DFT results

AuScO$_2$ (R-3m) (+3% (0001) biaxial strain) was studied in AM05, where its cell volume per atom equals 14.2 A^3/atom.
Within r2SCAN, α-AgGaO2 (R-3m) (-1% biaxial strain in the (0001) plane) is found to have a calculated direct band gap of 2.278 eV. Experimentally, unstrained AgGaO2 (Pna21) has a band gap of 2.19 eV (powder).
SnCd$_3$ (Pm-3m) was studied in HSE06 (remark: without LO-TO splitting), where its top zone-centre optical mode equals 111 cm-1.
Within r2SCAN, CrSi2 (Fddd) (+1% biaxial strain in the (001) plane) is found to have a lowest q = 0 optical phonon frequency ν$_{opt}$ (minus sign if imaginary) of 184.7 cm-1.
Within WC, AlAgS$_2$ (R3m) is found to have a calculated band gap of 1.62 eV. In experiments on AlAgS2 (I-42d), the band gap is 3.13 eV (single crystal, room-temperature gap).
Within HSE06, RuTaLiGe (F-43m) (with the lattice vectors of LiTaRuSi) is found to have a calculated band gap of 1.27 eV.
In$_2$ZnCu$_2$Se$_5$ (Cm) was studied in r2SCAN+D3(BJ)-ATM, where its E$_f$ equals -0.59 eV per atom.
ordered In$_{0.5}$Al$_{0.5}$P$_{0.25}$Sb$_{0.75}$ (R3m) was studied in PBEsol, where its lowest q = 0 optical phonon frequency ν$_{opt}$ (minus sign if imaginary) equals 30.53 cm-1.
Ir$_2$TiSc (Cmmm) (with the lattice vectors of ScHfIr$_2$) was studied in HSE06, where its calculated band gap equals 0.00 eV.
Sn2SSe3 (Pmn21) was studied in PET-OMAD-S+D3(BJ) (machine-learned potential), where its shear modulus (VRH average) equals 24.18 GPa, its isotropic Young's modulus in the Voigt–Reuss–Hill (VRH) scheme equals 61.27 GPa and its VRH Poisson's ratio equals 0.267.
Within SevenNet-l3i5 (machine-learned potential), Mg2TaAlB8 (P6/mmm) is found to have an E$_f$ of -0.32 eV per atom.
Cs$_4$FrHBr$_4$ (I4/m) (uniaxial strain ∥ [100]: +3%) was studied in PET-MAD-S 1.6 (machine-learned potential), where its strain energy equals 2.183 meV/atom and its axial stress under uniaxial loading (tensile positive) equals 0.453 GPa.